Computed values

| Compound | Space group | Case | expt. | Functional | Remark | Result |
|---|---|---|---|---|---|---|
| orthorhombic Mg5ZnO6 | Cmmm, orthorhombic | - | - | r²SCAN | - | computed band gap 3.55 eV |
| rhombohedral Ga2InAl2N5 | R3m, rhombohedral | ε_biax = -2% in the (0001) plane | - | r²SCAN | - | computed smallest direct gap 3.285 eV |
| Be2TeS | P-4m2 | - | - | AM05 | doubtful; without LO-TO splitting | highest zone-center phonon 626 cm-1 |
| trigonal IrCo2 | P-3m1, trigonal | +2.4% strain along [0001], no Poisson relaxation | - | LDA | not the ground state | density of states within about 0.2 eV of the Fermi level 1.422 states/eV per atom; mean Fermi velocity 3.032 10⁵ m/s; spin polarisation near the Fermi level -11.13 %; largest spin moment on one atom 1.456 μB; energy relative to the unstrained cell 10.02 meV/atom; uniaxial stress, positive in tension 11.40 GPa |
| tetragonal BiCuSeO | P4/nmm, tetragonal | -1.6% strain applied along the [100] axis | - | GGA-PBE | doubtful | uniaxial stress, positive in tension -1.525 GPa |
| tetragonal lead zirconate titanate 50/50 | P4mm, tetragonal | - | - | HSE | - | computed smallest direct gap 3.954 eV |
| Be15Zr6Ni8 | Fm-3m | - | - | GGA-PBE | - | largest spin moment on one atom 0.000 μB |
| hexagonal Lu3Ni8Al | P63/mmc, hexagonal | - | - | GGA-PBE | - | formation energy -0.52 eV/atom |
| trigonal Zn4S3Se | P3m1, trigonal | - | - | PBE0@PBE | - | computed smallest direct gap 3.213 eV |
| tetragonal VTi2GeSi5 | I4mm, tetragonal | - | - | GGA-PBE | - | density 4.686 g/cm³; mean distance to the nearest neighbour 2.627 Å; lattice constant a 3.211 Å; lattice constant c 24.73 Å; mean distance from the Ti site to its 10 nearest neighbours 2.700 Å |
| MgAl2S2Se2 | I41md | - | - | PET-OMAD-S (machine-learned potential) | without LO-TO splitting | highest zone-center phonon 394 cm-1 |
| tetragonal barium metatitanate | - | +3% biaxial strain in (100), no Poisson relaxation | unstrained BaTiO3 (perovskite, P4mm): band gap 3.3 eV (approximate) | LDA | - | computed band gap 1.71 eV |
| Fe7Ni | C2/m | +1.6% uniaxial strain along [100] | - | EAM (force field) | - | volume 11.6 Å³/atom |
| triclinic K2Li8TaNbO10 | P1, triclinic | +1.6% biaxial strain in (010), no Poisson relaxation | - | HSE | - | computed smallest direct gap 5.693 eV |
| tetragonal Ba2GaSbO6 | P4/mmm, tetragonal | - | - | GGA-PBE | - | lattice constant a 4.059 Å; lattice constant c 8.352 Å; density 6.785 g/cm³; mean distance to the nearest neighbour 2.166 Å |
| tetragonal Y2Sc2InN5 | I4/mmm, tetragonal | ε_biax = -0.8% in the (001) plane | - | PET-OMAD-S (machine-learned potential) | - | volume 12.6 Å³/atom |
| cubic CdPd2 | Fd-3m, cubic | - | - | PET-MAD-S 1.6 (machine-learned potential) | - | longitudinal speed of sound in a polycrystal 3.873 km/s; transverse speed of sound in a polycrystal 1.614 km/s; elastic Debye temperature 210.8 K |
| Cd5SSe2Te2 | R3m | - | - | Stillinger-Weber (force field) | - | bulk modulus 49 GPa |
| rutile vanadium(IV) oxide | - | - | volume 9.77 Å³/atom (diffraction) | GGA-PBE | - | volume 9.9 Å³/atom |
| tetragonal Co3Pt2Ni3 | P4mm, tetragonal | - | - | GGA-PBEsol | - | formation energy -0.07 eV/atom |
| hexagonal gallium monoarsenide | P63/mmc, hexagonal | - | - | AM05 | - | density of states within about 0.2 eV of the Fermi level 0.444 states/eV per atom; mean Fermi velocity 8.583 10⁵ m/s |
| CsNaF2 | P4/mmm | - | - | HSEsol | - | computed smallest direct gap 5.984 eV |
| rhombohedral Ge3Si3N8 | R3, rhombohedral | -0.75% strain applied along the [0001] axis | - | GGA-PBEsol | - | lattice constant a 9.388 Å; lattice constant c 5.712 Å; density 4.733 g/cm³; mean distance to the nearest neighbour 1.764 Å; shortest distance from Si to its first shell of neighbours 1.732 Å; longest distance from Si to its first shell of neighbours 1.788 Å |
| monoclinic Ta4VCN4 | Cm, monoclinic | +1.5% strain applied along the [001] axis | - | GGA-PBE | - | density of states within about 0.2 eV of the Fermi level 0.399 states/eV per atom; energy relative to the unstrained cell 3.194 meV/atom; uniaxial stress, positive in tension 6.844 GPa |